At the hybrid DFT (HSE06) level, As1 Cu1 Ga2 S2 (space group I-4m2) shows a calculated band gap of 1.17 eV.
According to DFT (r2SCAN), montebrasite (LiAl(PO4)(OH)) has a shear modulus of 82 GPa and a Young's modulus of 199 GPa.
At the DFT (r2SCAN) level, Fe13 Ge2 (space group P-1) shows a bulk modulus of 160 GPa.
At the DFT (r2SCAN) level, Co3C (space group Pnma) shows a net magnetic moment of 0.98 μB per atom.
According to hybrid DFT (HSE06), La3 O6 Sn1 (space group R-3) has a formation energy of -2.98 eV per atom.
At the DFT (r2SCAN) level, Al1 Ge1 Mn6 (space group C2/m) shows a formation energy of -0.16 eV per atom.
According to DFT (r2SCAN), α′-Ga2S3(010) surface (space group Cc) has a surface energy of 0.44 J/m².
At the DFT (r2SCAN) level, Ruddlesden-Popper Sr2SnO4(001) surface (space group I4/mmm) shows an ionization potential of 4.55 eV.
At the DFT (r2SCAN) level, La1 O1 Sb1 Zn1 (space group P4/nmm) shows a bulk modulus of 66 GPa.
At the HSE06 with spin-orbit coupling level, Ag1 As1 Na1 (space group Imm2) shows a narrowing of HSE06's band gap by spin-orbit coupling of 0.00 eV.
According to DFT (r2SCAN), the (210) surface of Na3OI (space group Pm-3m) has a surface energy of 0.52 J/m².
At the DFT (r2SCAN) level, C2 Y3(010) surface (space group C2/m) shows a surface energy of 1.14 J/m².
At the r2SCAN+rVV10 level, BaAl(BO3)F2 (space group P63/m) shows a shear modulus of 47 GPa and a Young's modulus of 119 GPa.
At the DFT (r2SCAN) level, Mn4Fe2Ga3 (space group C2/m) shows a largest atomic moment of 3.69 μB, a magnetisation of 0.59 T, a size of the spin polarisation at Fermi level of 24 % and a lead of parallel spins over the best other order of -50 meV per magnetic atom.
At the HSE06 fit to orders, Monte Carlo level, 4H-SrMnO3 (transition: Néel) shows a Néel temperature by the fit to orders in HSE06 of 167 K. In the lab, SrMnO3 (P63/mmc) shows a Néel temperature of 278 K.
At the AFQMC on cohesion (with the RPA's size correction) level, Ag2 B1 Ga1 O4 (space group I-4) shows a cohesive energy by AFQMC of 4.725 eV per atom and a share of the cohesive energy that comes from correlation of 39 %.
At the PET-OMat corrected by r2SCAN, by heating in classical dynamics level, F6 Hf1 Mn1 (space group Fm-3m) shows a temperature of its mean structure's first change of symmetry in dynamics under a potential corrected by DFT of 125 K.
According to r2SCAN+DMFT at 600 K with a fixed double counting, Co1 V1 (space group I4_1/amd) (double counting: fixed, bands: r2scan, kelvin: 600) has a magnetic ions' share of the states at the poorer edge of the gap by DMFT, taken as 0 if there is no gap or a wide band sets it of 0.00 %.
According to HSE06, with r2SCAN's spin-orbit correction, Sn1 Sr2 (space group Pnma) has a calculated band gap in the cell of 0.57 eV.
At the DFT (r2SCAN) level, Mo1 O6 Y2 (space group P2_12_12_1) shows a volume of 12.9 Å³ per atom. Experiment gives Mo1 O6 Y2 (C2/c) a volume of 12.70 Å³/atom (diffraction).
At the r2SCAN+U level, Hg2 Mg1 Se3 (space group Imm2) shows a shear modulus of 15 GPa and a Young's modulus of 40 GPa.
At the r2SCAN+rVV10 level, monoclinic K2TeBr6 shows a formation energy of -1.16 eV per atom.
According to hybrid DFT (HSE06), N2 Zn1 Zr1 (space group R-3m) has a calculated least direct gap of 3.47 eV.
According to DFT (PBEsol), Co1 In2(010) surface (space group Fddd) (nonmagnetic calculation) has a surface energy of 1.08 J/m².
According to the RPA on formation and cohesion (on r2SCAN's orbitals), beta-white P has a cohesive energy by the RPA of 3.17 eV per atom and a formation energy by the RPA of 0.17 eV per atom. Measurements on P (red) find a formation enthalpy of -18 kJ/mol (298 K). Measurements on P (white, I-43m) find a cohesive energy of 3.25 eV per atom (enthalpy of atomization at 300 K).
According to hybrid DFT (HSE06), Ba2HBr2F (space group P4/nmm) has a calculated least direct gap of 4.68 eV.
At the DFT (r2SCAN) level, Ca1 O4 Sc2 (space group Pnma) shows a shear modulus of 92 GPa and a Young's modulus of 231 GPa.
At the hybrid DFT (HSE06) level, Ag2 F7 Sn1 (space group C2/c) shows a calculated least direct gap of 0.78 eV.
According to DFT (r2SCAN), Hg2 Sn1 Th1(001) surface (space group P4/mmm) has a work function of 4.01 eV.
At the DFT (r2SCAN) level, Sr3BiO6 (space group R-3) shows a density of 5.40 g/cm³, an energy above competing phases of 91 meV/atom, a cohesive energy of 4.65 eV/atom and a states at Fermi level of 0.70 per eV per atom.
According to DFT (r2SCAN), C2 Ga1 Nb3 (space group P6_3/mmc) has a density of 7.73 g/cm³, an energy above competing phases of -11 meV/atom, a cohesive energy of 6.87 eV/atom and a states at Fermi level of 0.26 per eV per atom.
According to PBEsol+DMFT at 600 K with a fixed double counting, B6 Co20 V3 (space group Fm-3m) has a magnetic ions' share of the states at the poorer edge of the gap by DMFT, taken as 0 if there is no gap or a wide band sets it of 0.00 %.